First-principles data

Within PBEsol+SOC, TaCo₂Ni [I-4m2, tetragonal] is found to have a magnetic moment per atom of 0.38 μ_B/atom. Within HSE06+D3, a freestanding sheet of MgTe [R-3m, rhombohedral] (1 ML) is found to have a theoretical energy band gap of 3.76 eV. When bulk MgTe (F-43m) is measured, the band gap is 3.67 eV (2 K). ReO2F3 [P21/c] was studied in r²SCAN+rVV10, where its cell length a equals 5.363 Å, its b-axis length equals 4.816 Å and its lattice parameter c equals 12.34 Å. LiInSe₂ (10-10) [R-3m, rhombohedral] (d_slab = 6.7 Å) was studied in HSE06, where its ionization energy equals 6.37 eV. Within r2SCAN, La₂Co₄Ge₃As [P4mm, tetragonal] is found to have a cell length a of 4.156 Å and a lattice parameter c of 9.973 Å. Within PBEsol, In-site Hg (Hg_In) (site 2 of 2) in Rb₄In₂S₅ [P-1, triclinic] (1 in every 8 substituted) is found to have an energy of substitution of 2.38 eV. Within r2SCAN, the (100) surface of Ba5Sr4 [I4/mmm] (7.2 Å film) is found to have a DOS within ~0.2 eV of E_F of 1.576 states/eV per atom. Within PET-OMat-S (machine-learned potential), Ta3NbW5 [Imm2] is found to have a transverse acoustic velocity v_T in polycrystalline form of 2.169 km s⁻¹ and a Debye temperature from elastic constants of 282.4 K. Au₆CuAl₂ [Fmmm, orthorhombic] was studied in EAM (force field) (remark: doubtful: it relaxed to a cell whose proportions differ from the given one's by over 8%), where its minimum optical phonon frequency ω_min at the Γ point (imaginary modes negative) equals 65.05 cm-1. Within r²SCAN+SOC, Sc₃Au₂CuZn₃ [P31m, trigonal] is found to have a DOS within ~0.4 eV of E_F of 0.614 states/eV per atom. Within SOGGA, Cu-site Zn (Zn_Cu) in BeCu₂I₄ [I-42m, tetragonal] (1 in every 10 substituted) is found to have a net spin magnetization integrated over the cell of 0.992 μB and a largest local spin magnetic moment μ_spin of 0.289 μB. Within HSE06, Cd₃Zn₂S₂Se₃ (11-20) [R3m, rhombohedral] (d_slab = 4.1 Å) is found to have a surface energy σ of 0.24 J m-2. Within HSE06, Al-site Si (Si_Al) (site 1 of 3) in InAl₅ [P4/mmm, tetragonal] (1 in every 20 substituted) (remark: doubtful) is found to have an energy of substitution of 0.41 eV. Hf₅AlSn₂ [C2/c, monoclinic] was studied in optB88-vdW, where its DOS within ~0.4 eV of E_F equals 0.847 states/eV per atom. Within PBEsol, BeZnMg₆S₈ [Amm2, orthorhombic] (remark: doubtful) is found to have a m_h* (harmonic average over directions) of 0.615 m_0. Within PBEsol, Y₅SiSe₅ [C2/m, monoclinic] is found to have a B_0 of 66 GPa. Within HSE06, Se-site P (P_Se) (site 2 of 9) in a sheet of HfSn₄SSe₉ (1 in every 18 substituted) (remark: doubtful) is found to have a net spin magnetization integrated over the cell of 0.000 μB and a largest local spin magnetic moment μ_spin of 0.000 μB. Within LDA, Cu-site Pd (Pd_Cu) in Hf₄CuP [P4/mcc, tetragonal] (1 in every 4 substituted) (remark: doubtful: it includes the strain energy of another functional's geometry) is found to have an energy of substitution of -1.07 eV. KLiCu₂Br₄ [I222, orthorhombic] was studied in PET-MAD-S 1.6 (machine-learned potential), where its B_0 equals 12 GPa. Within r2SCAN, a neutral Mg vacancy (V_Mg) in MgScHfFe [P4mm, tetragonal] (simulation box of 32 atoms) is found to have a DOS within ~0.4 eV of E_F of 0.662 states/eV per atom, a degree of spin polarisation around E_F of 13.19 %, a net spin magnetization integrated over the cell of 5.643 μB and a largest local spin magnetic moment μ_spin of 1.419 μB. Within PBEsol, Ga-site Ni (Ni_Ga) (site 2 of 2) in beta-Ga₂Se₃ (8.33% Ni substitution) (remark: doubtful: the moment doesn't fit the electron count, so bands are partly filled on this k-mesh) is found to have a net spin magnetization integrated over the cell of 2.778 μB and a largest local spin magnetic moment μ_spin of 1.148 μB. N-site S (S_N) in Ga₄NP₂As [Pm, monoclinic] (1 in every 4 substituted) was studied in HSE06, where its theoretical energy of the lowest unoccupied state relative to the highest occupied state equals 0.000 eV. Within r2SCAN, Mn₂Pd₃Au₆ (100) [C2/m, monoclinic] (d_slab = 8.6 Å) is found to have a magnetic moment per atom of 0.86 μ_B/atom. A neutral Zn-on-Bi antisite in CuZnBi [F-43m] (24-atom cell, from the pure elements) was studied in r²SCAN+SOC, where its energy of formation equals 0.11 eV.